Simulation summary

* Ge$_3$ZrTi$_2$O$_9$ (space group P4/mmm): r2SCAN density 4.914 g/cm³, mean distance to the nearest neighbour 2.085 Å, lattice constant a 3.969 Å, lattice constant c 11.77 Å, mean distance from the Ge site to its 12 nearest neighbours 2.799 Å
* aluminum chloride (AlCl₃) (space group Pm3̄m): PBE density 2.142 g/cm³, mean distance to the nearest neighbour 2.346 Å, lattice constant a 4.693 Å, shortest distance from Al to another atom 2.346 Å [observed: AlCl3 (hexagonal): density 2.44 g/cm³ (298 K, fused)]
* BaCaTi2O6 (space group P4/mmm), P4/mmm order with 33% unlike pairs: PBEsol density 5.144 g/cm³, mean distance to the nearest neighbour 2.096 Å
* MoC (molybdenum monocarbide) (space group F$\bar{4}$3m): PBEsol density 7.169 g/cm³, mean distance to the nearest neighbour 2.010 Å, lattice constant a 4.642 Å, mean distance from the Mo site to its 4 nearest neighbours 2.010 Å [observed: MoC (phase not stated): density 9.15 g/cm³ (calculated from X-ray cell)]
* KMgSb (space group P4/nmm): r2SCAN density 3.207 g/cm³, mean distance to the nearest neighbour 3.157 Å, lattice constant a 4.821 Å, lattice constant c 8.251 Å, mean distance from the Sb site to its 4 nearest neighbours 2.919 Å [observed: a = 4.812, c = 8.202 Å (diffraction)]
* WMoBi2I2 (space group P-6m2): rev-vdW-DF2 density 10.24 g/cm³, mean distance to the nearest neighbour 2.858 Å, lattice constant a 3.428 Å, lattice constant c 15.16 Å, mean distance from the Bi site to its 3 nearest neighbours 2.899 Å
* YGa$_2$Al$_3$N$_6$ (space group Cm): PBEsol density 4.588 g/cm³, mean distance to the nearest neighbour 1.930 Å, lattice constant a 11.86 Å, lattice constant b 3.236 Å, lattice constant c 7.653 Å, β of the conventional cell 104.1 °
* 1:2 ordered perovskite barium calcium tantalate: PBEsol density 7.262 g/cm³, mean distance to the nearest neighbour 2.181 Å, lattice constant a 5.894 Å, lattice constant c 7.280 Å, mean distance from the Ca site to its 6 nearest neighbours 2.256 Å [observed: a = 5.903, c = 7.274 Å (powder, time-of-flight neutron diffraction)]
* Li$_5$Sb (space group R32): PBE density 2.355 g/cm³, mean distance to the nearest neighbour 2.884 Å, lattice constant a 5.116 Å, lattice constant c 14.60 Å, mean distance from the Sb site to its 12 nearest neighbours 2.953 Å
* IrCoSi$_2$ (space group Pmc2$_1$): PBE density 9.888 g/cm³, mean distance to the nearest neighbour 2.309 Å, lattice constant a 3.025 Å, lattice constant b 6.215 Å, lattice constant c 5.490 Å, mean distance from the Co site to its 10 nearest neighbours 2.539 Å
* AgAuCo$_2$In$_8$ (space group P422): PBEsol density 9.456 g/cm³, mean distance to the nearest neighbour 2.774 Å, lattice constant a 6.612 Å, lattice constant c 5.387 Å, mean distance from the Co site to its 10 nearest neighbours 2.792 Å
* Hf3Zr4Ge (space group Pmm2): PBE density 9.196 g/cm³, mean distance to the nearest neighbour 3.045 Å, lattice constant a 3.232 Å, lattice constant b 9.977 Å, lattice constant c 5.448 Å, mean distance from the Ge site to its 12 nearest neighbours 3.104 Å
* HfGeO$_4$ (hafnium germanate) (space group P$\bar{4}$m2): PBEsol density 8.407 g/cm³, lattice constant a 3.414 Å, lattice constant c 5.339 Å
* In$_2$Al$_2$As$_3$P (space group Pmm2): r2SCAN density 4.510 g/cm³, mean distance to the nearest neighbour 2.474 Å
* fcc titanium, +3% equibiaxial strain in (110): PBE density 4.434 g/cm³, mean distance to the nearest neighbour 2.831 Å, shortest distance from Ti to its first shell of neighbours 2.831 Å, longest distance from Ti to its first shell of neighbours 2.992 Å, strain normal to the (110) plane -2.549 % [observed: unstrained Ti (α, hexagonal close-packed, P63/mmc): density 4.51 g/cm³ (298 K)]
* VWN (space group P4/nmm): PBEsol density 12.62 g/cm³, mean distance to the nearest neighbour 2.093 Å, lattice constant a 2.973 Å, lattice constant c 7.406 Å, mean distance from the V site to its first shell of neighbours 2.071 Å
* HfRuN2 (space group P4/mmm): PBEsol density 12.10 g/cm³, mean distance to the nearest neighbour 2.190 Å, lattice constant a 3.104 Å, lattice constant c 4.380 Å, mean distance from the Ru site to its 6 nearest neighbours 2.193 Å
* Y$_2$InSn$_5$ (space group I4/mmm): PBE density 7.033 g/cm³, mean distance to the nearest neighbour 3.321 Å, lattice constant a 6.709 Å, lattice constant c 9.296 Å, mean distance from the Sn site to its 12 nearest neighbours 3.332 Å
* Sr2AlNbO6 (space group P4/mmm): PBEsol density 5.440 g/cm³, mean distance to the nearest neighbour 2.076 Å, lattice constant a 3.919 Å, lattice constant c 7.772 Å, mean distance from the Al site to its 5 nearest neighbours 1.950 Å
* CsPbCl$_3$ (cesium lead trichloride) (space group I4/mcm): PBEsol density 4.322 g/cm³, mean distance to the nearest neighbour 2.970 Å, lattice constant a 7.767 Å, lattice constant c 11.37 Å, shortest distance from Pb to another atom 2.834 Å [observed: CsPbCl3 (cubic perovskite, Pm-3m): density 4.168 g/cm³ (323 K, X-ray density)]
* NaMgHBr$_2$ (space group Pmmm): PBEsol density 3.326 g/cm³, mean distance to the nearest neighbour 2.468 Å, lattice constant a 3.710 Å, lattice constant b 3.763 Å, lattice constant c 7.443 Å, mean distance from the Mg site to its 2 nearest neighbours 1.855 Å
* Cr3Si-type triniobium aluminide: PBEsol density 7.471 g/cm³, mean distance to the nearest neighbour 2.646 Å, lattice constant a 5.141 Å, mean distance from the Al site to its 12 nearest neighbours 2.874 Å [observed: density 7.3 g/cm³ (A15), a = 5.187 Å (A15, pressed powder fired in helium)]
* RuS$_2$ (ruthenium disulphide) (space group P$\bar{3}$m1): PBE+D3(BJ) density 5.671 g/cm³, mean distance to the nearest neighbour 2.359 Å, lattice constant a 3.377 Å, lattice constant c 4.897 Å, shortest distance from Ru to another atom 2.359 Å [observed: RuS2 (phase not stated): density 6.14 g/cm³ (powder, black precipitate from aqueous solution)]
* Rb₂CsScF₆ (space group I4/m): r2SCAN density 3.753 g/cm³, mean distance to the nearest neighbour 2.273 Å, lattice constant a 6.496 Å, lattice constant c 9.705 Å, mean distance from the Cs site to its 6 nearest neighbours 2.864 Å
* Ag (elemental silver) (space group Fm$\bar{3}$m): LDA density 11.18 g/cm³, mean distance to the nearest neighbour 2.830 Å, lattice constant a 4.002 Å, mean distance from the Ag site to its 12 nearest neighbours 2.830 Å [observed: density 10.5 g/cm³ (cubic close-packed), a = 4.087 Å (fcc, powder)]
* K4HI3 (space group P4/mmm): PBEsol density 2.808 g/cm³, mean distance to the nearest neighbour 3.224 Å, lattice constant a 4.859 Å, lattice constant c 13.48 Å, mean distance from the I site to its 6 nearest neighbours 3.461 Å
* K₂InBiI₆ (space group Fm3̄m): PBEsol density 4.124 g/cm³, mean distance to the nearest neighbour 3.318 Å, lattice constant a 12.33 Å, mean distance from the In site to its 6 nearest neighbours 3.115 Å
* LiAgAu$_2$Cl$_8$ (space group P$\bar{1}$): PBE+D3(BJ) density 4.699 g/cm³, lattice constant a 3.952 Å, lattice constant b 6.361 Å, lattice constant c 11.20 Å, mean distance from the Cl site to its first shell of neighbours 2.516 Å
* NaAuSe (space group P6$_3$/mmc): PBEsol density 7.318 g/cm³, mean distance to the nearest neighbour 2.772 Å, lattice constant a 4.387 Å, lattice constant c 8.138 Å, mean distance from the Na site to its 12 nearest neighbours 3.249 Å
* Al$_3$As$_2$Sb (space group P3m1): PBEsol density 3.907 g/cm³, mean distance to the nearest neighbour 2.493 Å, lattice constant a 4.131 Å, lattice constant c 10.14 Å, mean distance from the Al site to its 4 nearest neighbours 2.533 Å
* ScVZn$_2$ (space group P4/mmm): PBEsol density 5.992 g/cm³, mean distance to the nearest neighbour 2.689 Å, lattice constant a 3.225 Å, lattice constant c 6.039 Å, mean distance from the Zn site to its 13 nearest neighbours 2.882 Å
* HfWV2Si4 (space group Pm): PBEsol density 8.408 g/cm³, mean distance to the nearest neighbour 2.495 Å, lattice constant a 4.843 Å, lattice constant b 3.890 Å, lattice constant c 6.047 Å, β of the conventional cell 91.43 °